Simulation summary

[rVV10] C14H10N2 (space group P2_1/c): volume = 9.0 Å³/atom [expt.: volume 9.51 Å³/atom (296 K, diffraction)]